DFT results

LiBeP (P4/nmm) / hybrid DFT (HSE06) / calculated least direct gap: 2.24 eV
Mg2HfSn2Se8 (C2/m) / hybrid DFT (HSE06) / calculated least direct gap: 0.72 eV
lanthanum orthotantalate (C2/c) / DFT (r2SCAN) / calculated least direct gap: 4.81 eV
α-tristrontium phosphate (R-3m) / hybrid DFT (HSE06) / calculated least direct gap: 7.61 eV / calculated band gap with spin-orbit coupling: 7.43 eV
NaLiTlMgSbSe4 (R3m) / hybrid DFT (HSE06) / calculated least direct gap: 1.01 eV
BaLuHO2 (P2_12_12_1) / DFT (r2SCAN) / calculated least direct gap: 3.71 eV
Hf3Ni3Sb4 (I-43d) / hybrid DFT (HSE06) / calculated least direct gap: 0.99 eV / calculated band gap with spin-orbit coupling: 0.71 eV
ZnTiNb2O8 (P-4m2) / hybrid DFT (HSE06) / calculated least direct gap: 3.58 eV
MgHfSe3 (R-3) / hybrid DFT (HSE06) / calculated least direct gap: 2.53 eV / calculated band gap with spin-orbit coupling: 1.91 eV
GaTi2(PO4)3 (R-3c) / hybrid DFT (HSE06) / calculated least direct gap: 3.67 eV / density: 3.18 g/cm³
mazorite (tribasic barium phosphate) / hybrid DFT (HSE06) / calculated least direct gap: 7.03 eV / calculated band gap with spin-orbit coupling: 6.98 eV
AlSi2S (R-3m) / hybrid DFT (HSE06) / calculated least direct gap: 1.83 eV / density: 2.14 g/cm³ / energy above competing phases: 11 meV/atom
PtGeSe (Pca2_1) / hybrid DFT (HSE06) / calculated least direct gap: 1.54 eV / calculated band gap with spin-orbit coupling: 0.91 eV
Zn2AlSbSe2 (Imm2) / DFT (r2SCAN) / calculated least direct gap: 1.37 eV
Hf2N2Te (Immm) / hybrid DFT (HSE06) / calculated least direct gap: 1.64 eV / calculated band gap with spin-orbit coupling: 1.54 eV
Mg5Ta4O15 (P3) / hybrid DFT (HSE06) / calculated least direct gap: 5.50 eV
W2FeOsGe2 (P-4m2) / HSEsol / calculated least direct gap: 1.13 eV / calculated band gap with spin-orbit coupling: 0.38 eV / density: 13.62 g/cm³ / energy above competing phases: 270 meV/atom
InAlO3 (Pna2_1) / hybrid DFT (HSE06) / calculated least direct gap: 4.22 eV / calculated band gap with spin-orbit coupling: 4.19 eV / density: 5.60 g/cm³ / energy above competing phases: 71 meV/atom
Be3Si3B2As8 (P-4) / hybrid DFT (HSE06) / calculated least direct gap: 1.48 eV / calculated band gap with spin-orbit coupling: 1.38 eV
Zn5Se4F2 (I41/amd) / hybrid DFT (HSE06) / calculated least direct gap: 2.82 eV
ordered BaZr0.5Ti0.5O3 (R-3m) / hybrid DFT (HSE06) / calculated least direct gap: 3.77 eV / calculated band gap with spin-orbit coupling: 3.76 eV / density: 6.21 g/cm³ / energy above competing phases: 10 meV/atom; vs experiment: BaZr0.5Ti0.5O3 (alloy, Pm-3m): band gap = 3.3 eV (diffuse reflectance)
Cs2MgSnSe4 (I-42m) / hybrid DFT (HSE06) / calculated least direct gap: 2.89 eV
Cs2W2O7 (P-1) / hybrid DFT (HSE06) / calculated least direct gap: 6.13 eV
Heusler Ru2NbAl / hybrid DFT (HSE06) / calculated least direct gap: 0.33 eV / calculated band gap with spin-orbit coupling: 0.17 eV
Sc2Ti3O9 (C2/c) / hybrid DFT (HSE06) / calculated least direct gap: 4.45 eV
LiAgSc2O4 (P-3m1) / DFT (r2SCAN) / calculated least direct gap: 3.52 eV
Na2BiSbO6 (P2_1/c) / hybrid DFT (HSE06) / calculated least direct gap: 1.99 eV
Ga3AsS3 (Pc) / hybrid DFT (HSE06) / calculated least direct gap: 2.72 eV
Li3Zn4NbS8 (P-4) / hybrid DFT (HSE06) / calculated least direct gap: 1.87 eV
CePrF6 (P321) / hybrid DFT (HSE06) (remark: 4f levels left out) / calculated least direct gap: 4.80 eV
ordered KIn0.5Al0.5Se2 (I-42m) / r2SCAN+rVV10 / calculated least direct gap: 2.75 eV
TlGaI4 (P2_1/c) / hybrid DFT (HSE06) / calculated least direct gap: 3.46 eV / calculated band gap with spin-orbit coupling: 3.17 eV